{"formula": "rutile TiO2", "sg": "P42/mnm", "case": "+1% biaxial strain in the (001) plane", "xc": "LDA", "remark": "without LO-TO splitting", "highest optical phonon frequency at Γ [cm^-1]": 797, "measured": "unstrained TiO2 (rutile, P42/mnm): highest zone-centre phonon = 826 cm⁻¹ (Raman)"}
{"formula": "indium gallium aluminum phosphide InGaAlP3", "sg": "P3m1", "case": "-1% biaxial strain parallel to (0001)", "xc": "r2SCAN", "E(ε) − E(0) [meV per atom]": 2.470, "avg. in-plane stress (+ = tension) [GPa]": -1.816}
{"formula": "cubic GaAs", "case": "shear strain of +1.5% between the [110] and [001] directions", "xc": "GFN1-xTB (tight binding)", "lowest optical phonon frequency at Γ (imaginary shown as negative) [cm^-1]": 209.7}
{"formula": "HfZrNbN3", "sg": "P3m1", "case": "+1% biaxial strain in the (0001) plane", "xc": "PBE", "unit-cell edge length a [Å]": 3.237, "unit-cell edge length c [Å]": 7.735, "crystal density [g/cc]": 9.576, "mean nearest-neighbour distance [Å]": 2.249, "shortest N nearest-neighbour distance [Å]": 2.238, "distance from N to its farthest first-shell neighbor [Å]": 2.330}